DFT results

Boltzmann equation in the hybrid HSE06 gives ordered AgIn0.5Al0.5Se2 in I-4 (temperature: 300) a mean phonon thermal conductivity at 300 K from Boltzmann transport with the HSE06 hybrid functional of 1.11 W m-1 K-1, a HSE06-BTE phonon thermal conductivity at 300 K, minimised over all directions of 1.09 W m-1 K-1, a ratio of maximum to minimum directional lattice thermal conductivity at 300 K from the Boltzmann transport equation with HSE06 of 1.04 and a phonon ⟨Γ/ω⟩ at 300 K (HSE06, BTE) of 4.13 %.
Boltzmann equation in the hybrid HSE06 predicts that ordered Mg0.5Cd0.25Zn0.25Se in I-42m (temperature: 300) has a mean phonon thermal conductivity at 300 K from Boltzmann transport with the HSE06 hybrid functional of 7.91 W m-1 K-1, a HSE06-BTE phonon thermal conductivity at 300 K, minimised over all directions of 6.79 W m-1 K-1, a ratio of maximum to minimum directional lattice thermal conductivity at 300 K from the Boltzmann transport equation with HSE06 of 1.25, a phonon ⟨Γ/ω⟩ at 300 K (HSE06, BTE) of 0.86 % and a relative coherence contribution to the lattice thermal conductivity at 300 K (BTE, HSE06) of 1.12 %.
Boltzmann equation in the hybrid HSE06 gives β-NaFeO2-type MgSiN2 (temperature: 300) a mean phonon thermal conductivity at 300 K from Boltzmann transport with the HSE06 hybrid functional of 58.52 W m-1 K-1, a HSE06-BTE phonon thermal conductivity at 300 K, minimised over all directions of 53.64 W m-1 K-1, a ratio of maximum to minimum directional lattice thermal conductivity at 300 K from the Boltzmann transport equation with HSE06 of 1.14, a phonon ⟨Γ/ω⟩ at 300 K (HSE06, BTE) of 0.42 % and a relative coherence contribution to the lattice thermal conductivity at 300 K (BTE, HSE06) of 0.54 %. In experiments on MgSiN2 (Pna21), the thermal conductivity is 21.9 W/(m K) (ceramic).
Boltzmann equation in the hybrid HSE06 predicts that NiSi3P4 in I-42m (temperature: 300) has a mean phonon thermal conductivity at 300 K from Boltzmann transport with the HSE06 hybrid functional of 47.19 W m-1 K-1, a HSE06-BTE phonon thermal conductivity at 300 K, minimised over all directions of 43.03 W m-1 K-1, a ratio of maximum to minimum directional lattice thermal conductivity at 300 K from the Boltzmann transport equation with HSE06 of 1.15, a phonon ⟨Γ/ω⟩ at 300 K (HSE06, BTE) of 0.40 % and a relative coherence contribution to the lattice thermal conductivity at 300 K (BTE, HSE06) of 0.24 %. In experiments on it, the thermal conductivity is 10 W/(m K) (polycrystal, 300 K, PPMS thermal transport option).